Relaxed structures from a DFT study of Sc on Mg's site in MgAl2O4 (Fd-3m)

They can include metastable forms and reference structures, such as a clean host or a free molecule. Learned potentials proposed many of the starting structures, and made any amorphous part.

A periodic cell (Al24Mg11O48Sc, charge +1), relaxed in r2SCAN with forces of up to 0.20 eV/Å left:
84
Lattice="-8.0847 -4.0424 4.0424 -4.0424 4.0424 8.0847 -4.0424 8.0847 -4.0424" pbc="T T T"
Al -4.048 6.022 -2.015
O -5.952 6.172 -1.913
O -9.979 3.914 -0.129
O -4.149 6.173 -0.114
O -5.953 7.973 -0.114
Al -2.06 2.027 -0.011
Al -8.044 4.032 -0.01
Al -6.06 6.062 -0.002
O -3.94 1.907 0.108
O -6.162 4.153 0.108
O -7.98 5.948 0.11
Mg -7.069 1.009 1.008
Sc -11.117 5.052 1.006
Mg -7.074 9.095 1.007
O -3.938 0.112 1.906
O -10.219 1.917 1.905
O -2.12 1.905 1.903
O -7.981 4.158 1.902
O -6.163 5.951 1.906
Al -2.059 -0.008 2.023
Al -4.044 2.023 2.02
Al -6.056 4.038 2.021
Al -8.045 6.07 2.027
O -8.195 -0.111 2.127
O -5.954 2.13 2.13
O -12.252 3.915 2.144
O -4.149 3.928 2.127
O -9.98 6.19 2.142
O -8.192 7.974 2.129
Mg -5.047 -1.004 3.02
Mg -9.086 3.028 3.036
Mg -5.048 7.069 3.028
O -8.211 -1.893 3.913
O -9.995 -0.111 3.929
O -4.151 2.13 3.929
O -5.95 3.932 3.929
O -8.193 6.17 3.93
O -9.995 7.974 3.929
Al -8.09 0.039 4.031
Al -6.06 2.023 4.037
Al -4.043 4.04 4.035
Al -8.084 8.081 4.039
Al -12.134 4.033 4.079
O -10.22 4.157 4.142
O -12.012 5.949 4.141
Al -10.096 6.07 4.079
O -6.177 0.099 4.152
O -7.971 1.919 4.152
O -6.173 8.182 4.15
O -7.969 10.001 4.153
Mg -11.116 9.095 5.049
Mg -11.115 1.009 5.054
Mg -7.072 5.047 5.05
O -7.969 0.098 5.946
O -6.175 1.917 5.948
O -7.973 8.182 5.95
O -12.016 4.152 5.96
O -3.926 4.155 5.96
O -10.216 5.952 5.96
Al -6.055 0.038 6.066
Al -8.086 2.023 6.063
Al -10.102 4.038 6.066
Al -12.125 6.062 6.062
Al -6.062 8.081 6.062
O -9.992 2.131 6.168
O -8.194 3.933 6.172
O -14.036 6.172 6.171
O -5.951 6.171 6.171
O -12.235 7.973 6.171
Mg -9.103 -1.003 7.076
Mg -5.06 3.025 7.062
Mg -9.094 7.069 7.075
O -8.192 2.128 7.972
O -9.995 3.928 7.974
O -12.237 6.171 7.973
Al -10.102 2.023 8.078
Al -8.086 4.038 8.079
Al -14.138 6.023 8.075
O -10.217 0.111 8.186
O -12.014 1.909 8.183
O -6.162 4.156 8.195
O -10.219 1.905 10.002
Al -10.098 -0.008 10.064
Al -12.133 2.027 10.063

A periodic cell (Al24Mg11O48Sc, charge -1), relaxed in r2SCAN with forces of up to 0.23 eV/Å left:
84
Lattice="-8.0847 -4.0424 4.0424 -4.0424 4.0424 8.0847 -4.0424 8.0847 -4.0424" pbc="T T T"
Al -4.04 6.032 -2.025
Al -6.051 8.066 -2.03
O -5.961 6.145 -1.907
O -10.006 3.822 -0.099
O -4.154 6.148 -0.096
O -5.934 7.967 -0.121
Al -2.064 2.037 -0.009
Al -8.104 4.036 0.011
Al -6.049 6.049 -0.006
O -3.953 1.897 0.105
O -6.179 4.131 0.12
O -7.929 5.953 0.118
Mg -7.054 1.005 0.999
Sc -11.114 5.336 1.005
Mg -7.054 9.096 0.983
O -3.945 0.076 1.917
O -10.211 1.873 1.912
O -2.181 1.899 1.907
O -7.978 4.161 1.922
O -6.158 5.948 1.919
Al -4.059 1.996 2.027
Al -6.064 4.037 2.019
Al -8.043 6.089 2.027
O -8.204 -0.088 2.094
O -5.961 2.129 2.134
O -12.224 3.823 2.114
O -4.161 3.918 2.128
O -8.156 8.007 2.139
O -9.903 6.273 2.216
Mg -9.115 3.03 3.008
Mg -5.042 7.074 3.021
Mg -5.086 -1.065 3.06
O -8.287 -1.821 3.839
O -10.03 -0.087 3.918
O -4.164 2.124 3.935
O -5.949 3.932 3.927
Al -8.113 0.054 4.01
Al -6.064 2.031 4.041
Al -12.112 4.036 4.016
Al -4.031 4.026 4.034
O -8.171 6.184 3.951
O -9.984 8.006 3.965
Al -8.077 8.083 4.044
O -7.98 1.937 4.144
O -10.201 4.161 4.144
Al -10.095 6.088 4.078
O -6.167 8.177 4.148
O -7.974 9.961 4.148
O -6.188 0.13 4.162
O -12.005 5.953 4.194
Mg -7.074 5.039 5.05
Mg -11.125 1.004 5.068
Mg -11.14 9.095 5.068
O -7.96 0.13 5.935
O -12.003 4.131 5.942
O -3.935 4.155 5.949
O -6.168 1.939 5.955
O -10.203 5.947 5.964
O -7.974 8.178 5.955
Al -6.032 0.061 6.089
Al -8.083 2.031 6.059
Al -10.104 4.036 6.058
Al -12.128 6.048 6.073
O -5.974 6.176 6.15
Al -14.151 8.068 6.071
Al -6.067 8.076 6.055
O -9.99 2.127 6.161
O -8.197 3.933 6.174
O -14.029 6.146 6.163
O -12.243 7.966 6.19
Mg -9.063 -1.064 7.037
Mg -5.031 3.032 7.092
Mg -9.101 7.074 7.08
O -8.188 2.124 7.959
O -9.996 3.918 7.962
O -12.218 6.148 7.968
Al -10.095 1.997 8.062
Al -8.091 4.026 8.091
Al -14.147 6.03 8.083
O -10.205 0.077 8.177
O -12.017 1.896 8.169
O -6.176 4.155 8.186
O -10.216 1.9 9.938
Al -12.131 2.036 10.06

A periodic cell (Al24Mg11O48Sc, charge -1, atomic moments summing to 1.3 μB), relaxed in r2SCAN with forces of up to 0.18 eV/Å left:
84
Lattice="-8.0847 -4.0424 4.0424 -4.0424 4.0424 8.0847 -4.0424 8.0847 -4.0424" pbc="T T T"
Al -4.043 6.05 -2.021
Al -6.069 8.068 -2.022
O -5.966 6.154 -1.903
O -9.968 3.853 -0.139
O -4.158 6.155 -0.097
O -5.951 7.969 -0.109
Al -2.073 2.033 -0.028
Al -8.08 4.032 -0.001
Al -6.059 6.054 -0.001
O -3.955 1.898 0.105
O -6.17 4.141 0.116
O -7.958 5.951 0.123
Mg -7.06 1.006 0.998
Sc -11.113 5.28 1.008
Mg -7.063 9.097 0.998
O -3.943 0.091 1.909
O -10.214 1.898 1.908
O -2.151 1.901 1.898
O -7.971 4.159 1.915
O -6.153 5.947 1.917
Al -4.049 2.003 2.022
Al -6.06 4.033 2.018
Al -8.031 6.081 2.045
Al -10.078 8.121 2.044
O -8.205 -0.093 2.099
O -5.955 2.122 2.131
O -4.155 3.915 2.127
O -8.164 7.999 2.142
O -12.262 3.854 2.152
O -9.888 6.244 2.234
Mg -5.064 -1.039 3.039
Mg -9.105 3.034 3.018
Mg -5.048 7.08 3.027
O -8.3 -1.847 3.824
O -10.024 -0.092 3.918
O -4.156 2.12 3.929
O -5.949 3.923 3.926
Al -8.11 0.032 4.013
Al -6.062 2.018 4.037
Al -12.123 4.032 4.041
Al -4.038 4.027 4.033
O -8.159 6.191 3.963
O -9.98 7.998 3.957
Al -8.073 8.093 4.049
O -7.976 1.916 4.148
Al -10.077 6.081 4.091
O -6.167 8.195 4.147
O -6.184 0.1 4.16
O -10.208 4.159 4.151
O -11.999 5.951 4.163
O -7.972 9.986 4.151
Mg -7.074 5.029 5.049
Mg -11.126 1.006 5.063
Mg -11.125 9.096 5.058
O -7.963 0.099 5.939
O -3.934 4.155 5.944
O -6.171 1.918 5.952
O -12.006 4.141 5.951
O -10.205 5.946 5.968
O -7.976 8.195 5.955
Al -8.086 2.018 6.062
Al -10.104 4.032 6.062
Al -12.123 6.054 6.063
O -5.986 6.186 6.137
Al -14.145 8.069 6.055
Al -6.071 8.09 6.052
O -9.992 2.121 6.167
O -8.197 3.923 6.174
O -14.024 6.155 6.157
O -12.231 7.969 6.172
Mg -9.086 -1.037 7.06
Mg -5.041 3.036 7.082
Mg -9.095 7.079 7.074
O -8.193 2.12 7.966
O -9.996 3.916 7.968
O -12.218 6.155 7.963
Al -10.101 2.004 8.073
Al -8.091 4.027 8.085
Al -14.143 6.049 8.08
O -10.214 0.091 8.181
O -12.018 1.898 8.168
O -6.18 4.154 8.189
O -10.225 1.903 9.971
Al -12.151 2.033 10.05

A periodic cell (Al24Mg11O48Sc, atomic moments summing to 0.8 μB), relaxed in r2SCAN with forces of up to 0.14 eV/Å left:
84
Lattice="-8.0847 -4.0424 4.0424 -4.0424 4.0424 8.0847 -4.0424 8.0847 -4.0424" pbc="T T T"
Al -4.044 6.073 -2.016
O -5.96 6.172 -1.902
O -9.905 3.928 -0.198
O -4.152 6.172 -0.098
O -5.976 7.969 -0.079
Al -2.059 2.024 -0.03
Al -8.037 4.042 -0.022
Al -6.058 6.065 0.008
O -3.945 1.904 0.101
O -6.151 4.153 0.108
O -7.963 5.952 0.118
Mg -7.064 1.008 1.003
Sc -11.114 5.054 1.01
Mg -7.08 9.105 1.019
O -3.946 0.105 1.908
O -10.212 1.932 1.906
O -2.139 1.91 1.898
O -7.958 4.15 1.906
O -6.154 5.946 1.921
Al -2.059 -0.003 2.041
Al -4.046 2.017 2.016
Al -6.053 4.034 2.02
Al -8.038 6.068 2.045
Al -10.093 8.079 2.025
O -8.198 -0.102 2.11
O -5.95 2.126 2.128
O -4.148 3.923 2.124
O -8.177 7.983 2.141
O -12.318 3.925 2.213
O -9.902 6.185 2.215
Mg -5.051 -1.025 3.029
Mg -9.083 3.036 3.034
Mg -5.053 7.082 3.035
O -8.279 -1.9 3.838
O -10.007 -0.102 3.92
O -4.15 2.125 3.925
O -5.947 3.921 3.929
O -9.977 7.983 3.941
Al -8.088 -0.005 4.029
Al -6.06 2.01 4.038
Al -4.038 4.032 4.03
O -8.155 6.189 3.962
Al -8.072 8.099 4.046
O -7.971 1.901 4.146
Al -12.14 4.041 4.081
Al -10.073 6.068 4.079
O -6.163 8.217 4.146
O -6.171 0.095 4.15
O -10.212 4.15 4.159
O -11.999 5.952 4.155
O -7.967 10.018 4.152
Mg -7.069 5.032 5.049
Mg -11.099 9.105 5.039
Mg -11.115 1.008 5.054
O -7.967 0.096 5.946
O -3.923 4.149 5.937
O -6.166 1.901 5.951
O -12.01 4.153 5.966
O -10.198 5.946 5.963
O -7.972 8.216 5.955
Al -8.079 2.01 6.057
Al -10.098 4.034 6.065
Al -12.111 6.066 6.06
O -5.981 6.188 6.137
O -12.197 7.969 6.142
O -9.99 2.127 6.167
O -8.189 3.921 6.17
O -14.021 6.173 6.158
Mg -9.088 -1.024 7.067
Mg -5.053 3.037 7.064
Mg -9.083 7.082 7.065
O -8.192 2.125 7.967
O -9.994 3.923 7.969
O -12.217 6.173 7.966
Al -10.101 2.017 8.071
Al -8.088 4.032 8.08
Al -14.134 6.074 8.074
O -10.209 0.106 8.173
O -12.016 1.904 8.173
O -6.181 4.149 8.194
O -10.22 1.91 9.978
Al -10.077 -0.003 10.06
Al -12.147 2.024 10.058
Al -14.149 4.056 10.096

A periodic cell (Al52Mg25O104Sc, charge +1), relaxed in r2SCAN with forces of up to 0.11 eV/Å left:
182
Lattice="12.1271 4.0424 0 4.0424 0 12.1271 0 -12.1271 4.0424" pbc="T T T"
Mg 9.093 1.007 1.008
O 1.907 -2.124 1.907
O 9.998 -2.133 1.913
O 4.144 0.114 1.906
O 12.238 0.101 1.909
Al 2.026 -4.049 2.025
Al 8.085 -2.022 2.02
Al 6.071 -0.005 2.025
Al 12.119 1.983 2.028
O 3.933 -4.149 2.131
O 6.172 -1.91 2.131
O 7.977 -0.111 2.133
O 10.215 2.13 2.129
Mg 7.069 -5.05 3.029
Mg 3.044 -1.022 3.043
Mg 11.112 -1.011 3.032
O 6.169 -8.196 3.931
O 3.932 -5.956 3.932
O 12.004 -5.941 3.919
O 10.214 -4.151 3.933
O 2.131 -4.148 3.931
O 7.976 -1.91 3.931
O 6.173 -0.109 3.931
O 12.018 2.131 3.932
Al 8.077 -8.088 4.036
Al 2.026 -6.056 4.038
Al 10.068 -6.055 4.034
Al 4.046 -4.045 4.045
Al 12.119 -4.005 4.034
Al 6.067 -2.023 4.045
Al 8.085 0.001 4.043
Al 10.102 2.017 4.047
O 1.907 0.114 4.144
O 4.144 -10.219 4.155
O 1.907 -7.982 4.156
O 10.004 -7.97 4.156
O 8.186 -6.175 4.153
O 5.955 -3.933 4.153
O 4.157 -2.136 4.157
O 12.239 -2.124 4.154
O 9.997 0.112 4.151
O 8.196 1.914 4.151
Sc 1.01 -11.116 5.053
Mg 5.056 -7.07 5.052
Mg 9.091 -3.029 5.054
Mg 5.057 1.009 5.055
Mg 13.138 1.008 5.056
O 10.004 -6.178 5.949
O 12.241 -3.94 5.949
O 5.962 -10.217 5.951
O 8.187 -7.973 5.951
O 1.909 -6.166 5.951
O 4.153 -3.933 5.955
O 5.955 -2.131 5.955
O 8.195 0.111 5.952
O 9.997 1.913 5.953
Al 4.08 -10.099 6.07
Al 10.068 -8.093 6.071
Al 2.029 -8.047 6.071
Al 8.077 -6.058 6.068
Al 6.064 -4.041 6.064
Al 4.045 -2.024 6.066
Al 12.121 -2.014 6.069
Al 2.024 -0.005 6.07
Al 10.104 0.001 6.063
Al 8.085 2.022 6.063
O 2.144 -9.983 6.186
O 3.933 -8.194 6.173
O 12.004 -8.208 6.186
O 6.173 -5.952 6.175
O 7.977 -4.152 6.175
O 2.131 -1.91 6.17
O 10.215 -1.912 6.173
O 3.932 -0.11 6.169
O 12.015 -0.109 6.174
Mg 7.074 -9.095 7.078
Mg 3.033 -5.048 7.076
Mg 11.103 -5.039 7.086
Mg 7.077 -1.011 7.068
O 3.933 -9.997 7.974
O 2.13 -8.194 7.975
O 10.214 -8.194 7.975
O 7.976 -5.953 7.975
O 6.174 -4.154 7.975
O 3.932 -1.911 7.977
O 12.015 -1.913 7.974
O 10.215 -0.11 7.972
Al 2.029 -10.098 8.122
Al 4.047 -8.08 8.088
Al 12.119 -8.092 8.122
Al 6.063 -6.063 8.086
Al 8.081 -4.04 8.088
Al 10.102 -2.018 8.086
Al 4.038 -0.005 8.077
Al 12.126 0 8.085
Al 14.145 2.018 8.082
O 5.953 -7.976 8.193
O 4.15 -6.173 8.193
O 12.241 -6.177 8.186
O 9.99 -3.926 8.2
O 8.191 -2.127 8.197
O 5.952 0.112 8.186
O 14.037 0.109 8.193
O 12.235 1.911 8.193
Mg 9.092 -7.072 9.099
Mg 5.052 -3.035 9.092
Mg 13.136 -3.027 9.097
Mg 9.098 1.012 9.09
O 4.15 -7.976 9.994
O 12.238 -7.973 10.003
O 5.953 -6.174 9.995
O 14.037 -6.175 10.004
O 8.191 -3.93 9.999
O 9.994 -2.127 9.999
O 4.156 0.114 10.002
O 12.235 0.109 9.994
O 14.033 1.908 9.991
Al 6.062 -8.083 10.105
Al 4.042 -6.064 10.104
Al 12.122 -6.058 10.112
Al 10.103 -4.039 10.108
Al 8.088 -2.024 10.102
Al 6.071 -0.007 10.068
Al 14.145 -0.002 10.103
Al 12.124 2.019 10.102
O 6.174 -9.993 10.213
O 7.973 -8.195 10.215
O 10.216 -5.951 10.213
O 3.932 -4.151 10.216
O 12.017 -4.151 10.214
O 6.171 -1.911 10.216
O 14.259 -1.911 10.216
O 7.975 -0.107 10.216
O 10.213 2.132 10.215
Mg 3.031 -9.09 11.116
Mg 11.114 -9.097 11.121
Mg 7.075 -5.058 11.113
Mg 11.122 -1.013 11.114
Mg 15.147 3.02 11.104
O 7.974 -9.995 12.017
O 6.173 -8.196 12.017
O 14.258 -8.195 12.02
O 3.93 -5.955 12.014
O 12.016 -5.95 12.016
O 10.217 -4.151 12.016
O 7.975 -1.911 12.019
O 6.185 -0.123 12.005
O 14.259 -0.109 12.016
O 12.021 2.132 12.016
Al 6.068 -10.101 12.119
Al 8.087 -8.081 12.123
Al 10.105 -6.062 12.126
Al 4.038 -4.049 12.121
Al 12.127 -4.04 12.127
Al 6.071 -2.059 12.119
Al 14.147 -2.021 12.127
Al 8.122 -0.008 12.119
Al 10.113 2.025 12.121
O 4.153 -10.218 12.229
O 9.997 -7.973 12.235
O 8.195 -6.171 12.235
O 5.953 -3.941 12.239
O 14.04 -3.933 12.238
O 4.156 -2.123 12.241
O 12.238 -2.131 12.237
O 10.005 0.112 12.237
Mg 5.054 -7.072 13.133
Mg 13.133 -7.074 13.133
Mg 9.099 -3.034 13.138
O 5.949 -10.22 14.046
O 8.198 -7.97 14.033
O 9.997 -6.172 14.037
O 12.237 -3.933 14.039
Al 4.034 -10.098 14.111
Al 10.108 -8.082 14.144
Al 8.088 -6.061 14.145
Al 14.144 -4.038 14.143
O 3.934 -8.194 14.257
O 12.019 -8.194 14.258
O 6.173 -5.957 14.258
O 14.257 -5.954 14.257
Mg 7.085 -9.083 15.146

A periodic cell (Al24Mg11O48Sc, charge -1, net moment 2 μB), relaxed in HSE06:
84
Lattice="-8.0847 -4.0424 4.0424 -4.0424 4.0424 8.0847 -4.0424 8.0847 -4.0424" pbc="T T T"
Al -4.043 6.061 -2.021
Al -6.068 8.074 -2.019
O -5.967 6.161 -1.901
O -9.96 3.873 -0.145
O -4.161 6.161 -0.095
O -5.957 7.969 -0.102
Al -2.069 2.031 -0.031
Al -8.077 4.034 -0.005
Al -6.061 6.057 0
O -3.95 1.901 0.102
O -6.17 4.145 0.117
O -7.963 5.951 0.123
Mg -7.063 1.006 0.999
Sc -11.115 5.241 1.007
Mg -7.069 9.098 1.003
O -3.937 0.1 1.903
O -10.215 1.91 1.908
O -2.145 1.907 1.898
O -7.969 4.152 1.916
O -6.157 5.945 1.919
Al -4.046 2.009 2.019
Al -6.061 4.031 2.019
Al -8.035 6.075 2.046
Al -10.082 8.104 2.04
O -8.208 -0.094 2.103
O -5.952 2.121 2.129
O -4.156 3.919 2.129
O -8.169 7.992 2.145
O -12.268 3.873 2.162
O -9.894 6.217 2.228
Mg -5.049 -1.031 3.028
Mg -9.099 3.029 3.024
Mg -5.052 7.084 3.029
O -8.294 -1.869 3.829
O -10.02 -0.094 3.914
O -4.155 2.122 3.927
O -5.951 3.918 3.927
Al -8.105 0.018 4.018
Al -6.06 2.009 4.036
Al -12.128 4.034 4.045
Al -4.041 4.028 4.035
O -8.157 6.193 3.965
O -9.977 7.992 3.953
Al -8.073 8.099 4.05
O -7.973 1.906 4.15
Al -10.076 6.075 4.087
O -6.168 8.205 4.147
O -6.179 0.087 4.155
O -10.207 4.152 4.154
O -11.999 5.95 4.159
O -7.971 9.995 4.151
Mg -7.073 5.029 5.049
Mg -11.124 1.006 5.06
Mg -11.119 9.098 5.053
O -7.968 0.087 5.944
O -6.173 1.907 5.949
O -3.936 4.152 5.943
O -12.006 4.145 5.952
O -10.203 5.945 5.965
O -7.976 8.205 5.954
Al -8.087 2.009 6.063
Al -10.103 4.031 6.062
Al -12.123 6.057 6.061
O -5.988 6.192 6.134
Al -14.141 8.074 6.054
Al -6.072 8.097 6.05
O -9.994 2.121 6.17
O -8.196 3.918 6.171
O -14.024 6.161 6.156
O -12.224 7.969 6.165
Mg -9.095 -1.031 7.074
Mg -5.046 3.03 7.077
Mg -9.094 7.084 7.07
O -8.196 2.122 7.967
O -9.994 3.919 7.966
O -12.217 6.161 7.962
Al -10.103 2.009 8.077
Al -8.088 4.028 8.081
Al -14.143 6.061 8.08
O -10.22 0.099 8.186
O -12.021 1.901 8.172
O -6.18 4.152 8.187
O -10.225 1.907 9.978
Al -12.153 2.031 10.054

A periodic cell (Al24Mg11O48Sc, net moment 1 μB), relaxed in HSE06:
84
Lattice="-8.0847 -4.0424 4.0424 -4.0424 4.0424 8.0847 -4.0424 8.0847 -4.0424" pbc="T T T"
Al -4.048 6.07 -2.013
O -5.968 6.17 -1.899
O -9.908 3.91 -0.196
O -4.162 6.166 -0.093
O -5.981 7.963 -0.078
Al -2.048 2.03 -0.029
Al -8.047 4.035 -0.024
Al -6.066 6.063 0.009
O -3.937 1.908 0.102
O -6.16 4.149 0.112
O -7.972 5.947 0.118
Mg -7.061 1.009 0.998
Sc -11.112 5.045 1.008
Mg -7.078 9.104 1.018
O -3.937 0.111 1.904
O -10.215 1.939 1.903
O -2.131 1.911 1.903
O -7.967 4.147 1.91
O -6.163 5.943 1.922
Al -10.108 0.019 2.01
Al -2.048 -0.005 2.041
Al -4.04 2.021 2.016
Al -6.061 4.033 2.023
Al -8.049 6.069 2.045
Al -10.09 8.08 2.028
O -8.2 -0.093 2.108
O -5.947 2.123 2.129
O -4.152 3.925 2.131
O -8.174 7.988 2.143
O -12.314 3.908 2.21
O -9.91 6.199 2.207
Mg -5.041 -1.019 3.025
Mg -9.08 3.025 3.038
Mg -5.056 7.083 3.034
O -8.27 -1.883 3.847
O -10.009 -0.094 3.918
O -4.15 2.127 3.926
O -5.95 3.917 3.932
O -9.975 7.988 3.943
Al -8.089 -0.003 4.029
Al -6.057 2.007 4.038
Al -4.043 4.035 4.038
O -8.157 6.192 3.961
Al -8.072 8.102 4.045
Al -12.142 4.034 4.072
O -12 5.946 4.145
Al -10.073 6.069 4.069
O -6.166 8.219 4.146
O -6.169 0.091 4.15
O -7.965 1.9 4.153
O -10.208 4.147 4.151
O -7.966 10.024 4.151
Mg -7.069 5.039 5.049
Mg -11.1 9.104 5.04
Mg -11.12 1.009 5.056
O -7.968 0.092 5.949
O -6.17 1.9 5.948
O -3.927 4.152 5.945
O -12.006 4.15 5.958
O -10.196 5.943 5.955
O -7.972 8.218 5.952
Al -8.08 2.007 6.06
Al -10.095 4.033 6.057
Al -12.11 6.063 6.052
O -14.017 6.17 6.15
O -5.98 6.195 6.138
O -12.196 7.963 6.136
O -9.989 2.123 6.171
O -8.186 3.918 6.167
Mg -9.093 -1.018 7.077
Mg -5.057 3.031 7.06
Mg -9.084 7.083 7.062
O -8.191 2.127 7.968
O -9.986 3.926 7.966
O -12.211 6.166 7.956
Al -10.101 2.022 8.077
Al -8.079 4.035 8.075
Al -14.131 6.071 8.07
O -10.214 0.111 8.181
O -12.016 1.908 8.18
O -6.173 4.152 8.191
O -10.215 1.911 9.986
Al -10.077 -0.005 10.07
Al -12.146 2.031 10.07

A periodic cell (Al24Mg11O48Sc, net moment 1 μB), relaxed in DD-RSH-CAM:
84
Lattice="-8.0847 -4.0424 4.0424 -4.0424 4.0424 8.0847 -4.0424 8.0847 -4.0424" pbc="T T T"
Al -4.054 6.061 -2.012
Al -6.089 8.074 -2.003
O -5.973 6.166 -1.894
O -9.916 3.883 -0.192
O -4.17 6.162 -0.094
O -5.978 7.958 -0.088
Al -2.05 2.035 -0.027
Al -8.056 4.028 -0.021
Al -6.069 6.058 0.006
O -3.936 1.905 0.107
O -6.171 4.148 0.117
O -7.977 5.94 0.124
Mg -7.06 1.009 0.998
Sc -11.116 5.064 1.006
Mg -7.078 9.1 1.013
O -3.934 0.114 1.9
O -10.223 1.928 1.898
O -2.133 1.905 1.899
O -7.969 4.151 1.907
O -6.173 5.939 1.916
Al -10.11 0.018 2.011
Al -4.041 2.02 2.017
Al -6.064 4.033 2.022
Al -8.055 6.072 2.045
Al -10.09 8.088 2.032
O -8.207 -0.093 2.108
O -5.946 2.127 2.134
O -4.157 3.92 2.137
O -8.178 7.988 2.146
O -12.314 3.882 2.205
O -9.912 6.221 2.208
Mg -5.042 -1.015 3.024
Mg -9.087 3.023 3.034
Mg -5.058 7.081 3.031
O -8.275 -1.859 3.845
O -10.013 -0.093 3.913
O -4.156 2.13 3.924
O -5.948 3.916 3.928
O -9.974 7.988 3.943
Al -8.097 0.007 4.024
Al -6.06 2.008 4.038
Al -4.044 4.036 4.04
O -8.167 6.192 3.955
Al -8.076 8.099 4.045
Al -12.142 4.027 4.065
O -11.998 5.94 4.144
Al -10.077 6.071 4.066
O -6.173 8.216 4.15
O -6.176 0.096 4.156
O -7.965 1.899 4.155
O -10.214 4.151 4.151
O -7.965 10.014 4.156
Mg -7.072 5.039 5.05
Mg -11.109 9.1 5.043
Mg -11.123 1.008 5.06
O -7.965 0.097 5.944
O -6.176 1.898 5.944
O -3.926 4.157 5.946
O -10.205 5.939 5.949
O -7.971 8.215 5.948
O -12.004 4.148 5.95
Al -14.125 8.074 6.034
Al -8.083 2.009 6.06
Al -10.099 4.032 6.056
Al -12.115 6.058 6.052
O -14.015 6.166 6.149
O -5.977 6.196 6.145
O -12.209 7.957 6.144
O -9.986 2.127 6.174
O -8.193 3.916 6.173
Mg -9.097 -1.014 7.078
Mg -5.058 3.029 7.064
Mg -9.09 7.081 7.063
O -8.197 2.131 7.964
O -9.985 3.92 7.964
O -12.214 6.162 7.952
Al -10.104 2.02 8.079
Al -8.082 4.037 8.076
Al -14.132 6.062 8.068
O -10.22 0.114 8.188
O -12.014 1.905 8.185
O -6.176 4.157 8.196
O -10.222 1.905 9.988
Al -12.149 2.034 10.071

A periodic cell (Al24Mg11O48Sc, charge -1, net moment 2 μB), relaxed in DD-RSH-CAM with forces of up to 0.11 eV/Å left:
84
Lattice="-8.0847 -4.0424 4.0424 -4.0424 4.0424 8.0847 -4.0424 8.0847 -4.0424" pbc="T T T"
Al -4.046 6.063 -2.018
Al -6.074 8.074 -2.014
O -5.968 6.165 -1.895
O -9.938 3.869 -0.165
O -4.169 6.162 -0.094
O -5.962 7.962 -0.099
Al -2.064 2.032 -0.032
Al -8.069 4.03 -0.011
Al -6.066 6.056 0.002
O -3.942 1.902 0.104
O -6.172 4.147 0.121
O -7.968 5.944 0.126
Mg -7.064 1.007 0.999
Sc -11.117 5.198 1.006
Mg -7.073 9.099 1.007
O -3.932 0.11 1.896
O -10.219 1.913 1.903
O -2.141 1.906 1.895
O -7.965 4.151 1.911
O -6.166 5.941 1.918
Al -4.042 2.014 2.018
Al -6.062 4.031 2.02
Al -8.04 6.073 2.048
Al -10.083 8.099 2.04
O -8.213 -0.095 2.106
O -5.947 2.126 2.132
O -4.161 3.92 2.135
O -12.287 3.869 2.183
O -9.893 6.216 2.229
O -8.173 7.988 2.15
Mg -5.042 -1.022 3.022
Mg -9.096 3.025 3.027
Mg -5.055 7.084 3.03
O -8.295 -1.867 3.827
O -10.017 -0.095 3.909
O -4.158 2.128 3.922
O -5.949 3.915 3.924
O -9.972 7.988 3.949
Al -8.105 0.015 4.018
Al -6.059 2.009 4.035
Al -4.043 4.032 4.037
O -8.16 6.197 3.962
Al -12.134 4.03 4.053
Al -10.075 6.073 4.083
Al -8.072 8.102 4.05
O -6.18 0.088 4.157
O -7.968 1.898 4.155
O -10.212 4.151 4.157
O -11.997 5.944 4.155
O -6.173 8.211 4.15
O -7.967 9.997 4.156
Mg -7.072 5.034 5.05
Mg -11.115 9.098 5.05
Mg -11.124 1.007 5.059
O -7.966 0.088 5.942
O -6.178 1.898 5.945
O -3.932 4.155 5.941
O -7.972 8.211 5.95
O -12.001 4.147 5.951
O -10.204 5.941 5.956
Al -14.137 8.074 6.048
Al -6.073 8.102 6.049
Al -8.087 2.009 6.064
Al -10.102 4.03 6.061
Al -12.12 6.056 6.056
O -5.986 6.199 6.137
O -9.991 2.125 6.176
O -8.198 3.915 6.173
O -14.017 6.165 6.154
O -12.222 7.962 6.161
Mg -9.101 -1.022 7.081
Mg -5.049 3.027 7.074
Mg -9.092 7.084 7.067
O -8.2 2.128 7.965
O -9.988 3.92 7.962
O -12.216 6.162 7.953
Al -10.104 2.014 8.08
Al -8.085 4.031 8.079
Al -14.141 6.063 8.077
O -10.226 0.11 8.19
O -12.019 1.902 8.181
O -6.182 4.155 8.191
O -10.227 1.906 9.981
Al -12.154 2.032 10.058
